DFT results

crystal; space group; case; observed; theory; remark; result
AgCuCl2 (silver copper chloride); #160; at 6 GPa; -; AM05; -; cell volume per atom 19.0 Å^3/atom
In5GaSe6 (indium gallium selenide); -; two-dimensional (2D) nanosheet; -; DFT-PBE; doubtful; ionization energy 5.95 eV
Ba2LuTaO6 (barium lutetium tantalum oxide); #225; -; -; PET-OMAD-S+D3(BJ) (machine-learned potential); -; cell volume per atom 14.2 Å^3/atom
Pb2TiSnO6 (lead titanium tin oxide); #38; -; -; DFT-PBE; -; E_form -1.85 eV per atom
C7Si5; C2; -; -; PET-MAD-S 1.6 (machine-learned potential); -; Debye temperature from elastic constants 1194 K
Pb6OTe5; #12; +2.4% biaxial strain in the (001) plane; -; HSE06@PBE; -; calculated lowest direct band-gap energy E_dir 0.942 eV
Co; #225; -; "C12 = 160 GPa (298 K), C44 = 92 GPa (298 K); Co (cubic close-packed (fcc), nanocrystalline, Fm-3m): ordered moment = 1.8 μB (film, 21.6 nm, for Co, 300 K, SQUID magnetometry)"; DFT (LDA); -; "C12 232.2 GPa; C44 188.8 GPa; highest spin moment of any atom 1.488 μ_B"
Sr3TiO5 (strontium titanium oxide); #140; -; -; rigid-ion Morse (force field); without LO-TO splitting; top zone-centre optical mode 833 1/cm
AgV6O15F; #38; -; -; PBE+U; -; highest spin moment of any atom 0.380 μ_B
ScTaO4 (scandium tantalum oxide); #115; on the lattice of YTaO4; -; DFT-PBEsol; doubtful; electron band mass 0.67 m_e
Zn2SnSiO6; #146; +1% biaxial strain in the (0001) plane; -; DFT-PBE; -; cell volume per atom 10.8 Å^3/atom
Bi5SbTe9; -; sheet, +0.5% biaxial strain in its plane; -; MACE-MPA-0 (machine-learned potential); -; "E_strained − E_unstrained 0.346 meV/atom; average in-plane stress (tensile positive) 0.324 N/m"
Pb2HfSnO6; I4mm; -; -; PBEsol+U; -; hole effective mass (harmonic mean over directions) 0.645 m_e
SnMgO2 (tin magnesium oxide); -; two-dimensional (2D) nanosheet, +2% biaxial strain in its plane; -; DFT-r2SCAN; doubtful; hole effective mass (harmonic mean over directions) 1.550 m_e
HfWSi2; P4/mmm; -; -; DFT-r2SCAN; -; "density of electronic states g(E) within roughly 0.2 eV on either side of the Fermi level 0.556 states/eV per atom; average band velocity magnitude at E_F 4.308 10⁵ m/s"
MgHg3S3Se; #6; -2% biaxial strain in the (001) plane; -; SevenNet-0 (machine-learned potential); -; cell volume per atom 26.5 Å^3/atom
HfZrSe4 (hafnium zirconium selenide); #11; -; -; HSE06@PBE; -; calculated lowest direct band-gap energy E_dir 1.340 eV
ZrTi2N3 (zirconium titanium nitride); #164; at 2.5 GPa; -; PET-OMat-S (machine-learned potential); -; cell volume per atom 10.4 Å^3/atom
LiLu4AlSe8 (lithium lutetium aluminum selenide); #216; -2.4% biaxial strain in the (110) plane; -; DFT-PBE; -; hole effective mass (harmonic mean over directions) 0.354 m_e
Hg2ZnTe3 (mercury zinc telluride); #5; -; -; DFT-PBE; -; "a-axis length 7.519 Å; b 4.915 Å; c-axis length 10.36 Å; crystal density 7.390 g/cc; average nearest-neighbor distance 2.710 Å; lattice parameter β (conventional cell) 94.31 °"
Mg-La-Y compound Mg5LaY4; #123; -; -; DFT-PBE; -; cell volume per atom 28.2 Å^3/atom
GeSb2STe3; -; two-dimensional (2D) nanosheet, -3% uniaxial strain in its plane, at right angles to a shortest lattice vector; -; DFT-r2SCAN; doubtful; CBM depth below vacuum 4.47 eV
TiPd2Hg; Fm-3m; -; -; DFT-PBEsol; -; "crystal density 11.95 g/cc; average nearest-neighbor distance 2.751 Å; a-axis length 6.353 Å; mean distance d_avg of the 8 nearest atoms from the Hg site 2.751 Å"
Lu2YSc3O9; P3m1; +3% biaxial strain in the (0001) plane; -; DFT-HSE06; -; calculated lowest direct band-gap energy E_dir 5.483 eV